Calculated properties

* lead zirconium oxide (PbZrO3) (R-3): r2SCANh cell volume per atom 17.7 Å³ per atom; vs measured: PbZrO3 (Pbam): volume = 14.25 Å³/atom (300 K, diffraction)
* Tl2Pb2VO5 (P2_1/m): r2SCAN+U cell volume per atom 26.8 Å³ per atom
* TeSe2 (C2): r2SCAN+rVV10 cell volume per atom 28.8 Å³ per atom
* CsRbCd2Al2Te6 (C2/c): r2SCAN meta-GGA cell volume per atom 38.1 Å³ per atom
* strontium disilicide (SrSi2) (P-3m1): r2SCAN meta-GGA cell volume per atom 23.4 Å³ per atom; vs measured: SrSi2 (P4332): volume = 23.26 Å³/atom (diffraction)
* HfGeSi (Fdd2): r2SCAN+rVV10 cell volume per atom 16.6 Å³ per atom
* CaSe2 (Pa-3): r2SCAN meta-GGA cell volume per atom 28.4 Å³ per atom
* Mg2MoB6 (P6/mmm): r2SCAN meta-GGA cell volume per atom 9.0 Å³ per atom
* Y2NBrF (P-3m1): r2SCAN+D4 cell volume per atom 18.0 Å³ per atom
* ThTe2O6 (Pbcn): r2SCAN+rVV10 cell volume per atom 14.5 Å³ per atom
* Na2BiSbS4 (P2_1/m): r2SCAN meta-GGA cell volume per atom 23.7 Å³ per atom
* tantalum oxynitride (TaON) (P2_1/c): r2SCAN meta-GGA cell volume per atom 13.0 Å³ per atom; vs measured: TaON (C2/m): volume = 13.51 Å³/atom (diffraction)